Computed values

## Ga$_2$Ni$_2$O$_5$ [P2$_1$/m, no. 11]
r2SCAN+U results
highest magnetic moment on any atom: 1.71 μB
magnetic energy difference ΔE = E$_{other}$ − E$_{FM}$ (lowest-energy other order): -66 meV per magnetic atom

## Al$_2$Cu$_2$O$_5$ [P2/c, no. 13]
r2SCAN meta-GGA results
highest magnetic moment on any atom: 0.62 μB
magnetisation μ$_{0M}$: 0.00 T
magnetic energy difference ΔE = E$_{other}$ − E$_{FM}$ (lowest-energy other order): -32 meV per magnetic atom

## MnMoO$_6$ [Pc, no. 7]
r2SCAN meta-GGA results
highest magnetic moment on any atom: 1.04 μB
modulus of the electron spin polarization P(E$_F$): 0.00 %

## BaMoO3 [P4/mmm]
r2SCAN+U results
highest magnetic moment on any atom: 1.04 μB
magnetisation μ$_{0M}$: 0.00 T
magnetic energy difference ΔE = E$_{other}$ − E$_{FM}$ (lowest-energy other order): -134 meV per magnetic atom

## CuMnP$_2$Zn [Pnma, no. 62]
r2SCAN+rVV10 results
highest magnetic moment on any atom: 3.50 μB
magnetisation μ$_{0M}$: 0.00 T
modulus of the electron spin polarization P(E$_F$): 0.00 %
magnetic energy difference ΔE = E$_{other}$ − E$_{FM}$ (lowest-energy other order): -77 meV per magnetic atom

## FeNiSbAs [Pmn21]
r2SCAN meta-GGA results
highest magnetic moment on any atom: 2.09 μB
magnetisation μ$_{0M}$: 0.32 T
modulus of the electron spin polarization P(E$_F$): 28 %
magnetic energy difference ΔE = E$_{other}$ − E$_{FM}$ (lowest-energy other order): 4 meV per magnetic atom

## Al$_2$O$_6$RuV [R3, no. 146]
r2SCAN+U results
highest magnetic moment on any atom: 1.55 μB
magnetisation μ$_{0M}$: 0.12 T

## FePdW$_2$ [Cmme, no. 67]
r2SCAN meta-GGA results
remark: the magnetic order is undecided
highest magnetic moment on any atom: 3.08 μB
magnetisation μ$_{0M}$: 0.00 T
modulus of the electron spin polarization P(E$_F$): 0.00 %
magnetic energy difference ΔE = E$_{other}$ − E$_{FM}$ (lowest-energy other order): -3 meV per magnetic atom

## AgF$_2$ [P4$_1$2$_1$2, no. 92]
PBE0 results
highest magnetic moment on any atom: 0.61 μB
magnetisation μ$_{0M}$: 0.00 T
magnetic energy difference ΔE = E$_{other}$ − E$_{FM}$ (lowest-energy other order): -19 meV per magnetic atom
measured: AgF2 (Pbca): ordered moment = 0.7 μB (powder, for Ag, neutron diffraction)

## Fe2Rh3Si [P-3m1]
r2SCAN meta-GGA results
highest magnetic moment on any atom: 3.31 μB
magnetisation μ$_{0M}$: 1.22 T
modulus of the electron spin polarization P(E$_F$): 63 %
magnetic energy difference ΔE = E$_{other}$ − E$_{FM}$ (lowest-energy other order): 21 meV per magnetic atom

## B$_4$Fe$_4$O$_{16}$Pb$_3$Sr [Pm, no. 6]
r2SCAN+U+rVV10 results
highest magnetic moment on any atom: 3.91 μB
magnetisation μ$_{0M}$: 0.00 T
magnetic energy difference ΔE = E$_{other}$ − E$_{FM}$ (lowest-energy other order): -47 meV per magnetic atom

## CaHf5Pd [P21/m]
r2SCAN meta-GGA results
remark: the magnetic order is undecided
highest magnetic moment on any atom: 0.14 μB
magnetisation μ$_{0M}$: 0.02 T
modulus of the electron spin polarization P(E$_F$): 6 %
magnetic energy difference ΔE = E$_{other}$ − E$_{FM}$ (lowest-energy other order): 2 meV per magnetic atom

## CoZnZr$_3$ [Cmc2$_1$, no. 36]
r2SCAN meta-GGA results
remark: the magnetic order is undecided
highest magnetic moment on any atom: 0.98 μB
magnetisation μ$_{0M}$: 0.00 T
modulus of the electron spin polarization P(E$_F$): 0.00 %
magnetic energy difference ΔE = E$_{other}$ − E$_{FM}$ (lowest-energy other order): -2 meV per magnetic atom

## GeO$_4$Ru [C2/m, no. 12]
r2SCAN meta-GGA results
highest magnetic moment on any atom: 0.58 μB
magnetisation μ$_{0M}$: 0.00 T
magnetic energy difference ΔE = E$_{other}$ − E$_{FM}$ (lowest-energy other order): -52 meV per magnetic atom

## O$_{10}$Rh$_3$V$_2$ [P2$_1$/c, no. 14]
r2SCAN meta-GGA results
remark: the magnetic order is undecided
highest magnetic moment on any atom: 0.14 μB
magnetisation μ$_{0M}$: 0.05 T
modulus of the electron spin polarization P(E$_F$): 21 %
magnetic energy difference ΔE = E$_{other}$ − E$_{FM}$ (lowest-energy other order): 0.8 meV per magnetic atom

## GdCo [P63/mmc]
r2SCAN meta-GGA results
highest magnetic moment on any atom: 7.32 μB
magnetisation μ$_{0M}$: 1.80 T
modulus of the electron spin polarization P(E$_F$): 7 %
magnetic energy difference ΔE = E$_{other}$ − E$_{FM}$ (lowest-energy other order): -125 meV per magnetic atom

## IrMnNiSnV$_4$ [R$\bar{3}$m, no. 166]
r2SCAN meta-GGA results
remark: the magnetic order is undecided
highest magnetic moment on any atom: 2.75 μB
magnetisation μ$_{0M}$: 0.01 T
modulus of the electron spin polarization P(E$_F$): 36 %

## Ga$_3$O$_6$V [C2/m, no. 12]
r2SCAN+U results
remark: the magnetic order is undecided
highest magnetic moment on any atom: 1.61 μB
magnetisation μ$_{0M}$: 0.23 T

## O$_6$RuSi$_2$ [P2$_1$, no. 4]
r2SCAN meta-GGA results
highest magnetic moment on any atom: 1.08 μB
magnetisation μ$_{0M}$: 0.00 T
modulus of the electron spin polarization P(E$_F$): 0.00 %

## Mn$_4$Os$_5$Tc [P4/mmm, no. 123]
r2SCAN meta-GGA results
highest magnetic moment on any atom: 3.20 μB
magnetisation μ$_{0M}$: 0.00 T
modulus of the electron spin polarization P(E$_F$): 0.00 %
magnetic energy difference ΔE = E$_{other}$ − E$_{FM}$ (lowest-energy other order): -123 meV per magnetic atom

## La$_2$Nb$_2$O$_7$ [Fd$\bar{3}$m, no. 227]
r2SCAN meta-GGA results
remark: the magnetic order is undecided
highest magnetic moment on any atom: 0.47 μB
magnetisation μ$_{0M}$: 0.00 T
modulus of the electron spin polarization P(E$_F$): 0.00 %
magnetic energy difference ΔE = E$_{other}$ − E$_{FM}$ (lowest-energy other order): -3 meV per magnetic atom

## Mn4SiB [P3m1]
r2SCAN meta-GGA results
highest magnetic moment on any atom: 3.63 μB
magnetisation μ$_{0M}$: 0.60 T
modulus of the electron spin polarization P(E$_F$): 1 %
magnetic energy difference ΔE = E$_{other}$ − E$_{FM}$ (lowest-energy other order): -56 meV per magnetic atom

## Cr$_2$O$_6$V [P4$_2$/mnm, no. 136]
r2SCAN+U results
highest magnetic moment on any atom: 2.09 μB
magnetisation μ$_{0M}$: 0.67 T
modulus of the electron spin polarization P(E$_F$): 100 %
magnetic energy difference ΔE = E$_{other}$ − E$_{FM}$ (lowest-energy other order): 48 meV per magnetic atom

## Au$_2$Co$_2$O$_5$ [C2/m, no. 12]
r2SCAN+U results
highest magnetic moment on any atom: 0.13 μB
magnetisation μ$_{0M}$: 0.02 T
modulus of the electron spin polarization P(E$_F$): 30 %
magnetic energy difference ΔE = E$_{other}$ − E$_{FM}$ (lowest-energy other order): 5 meV per magnetic atom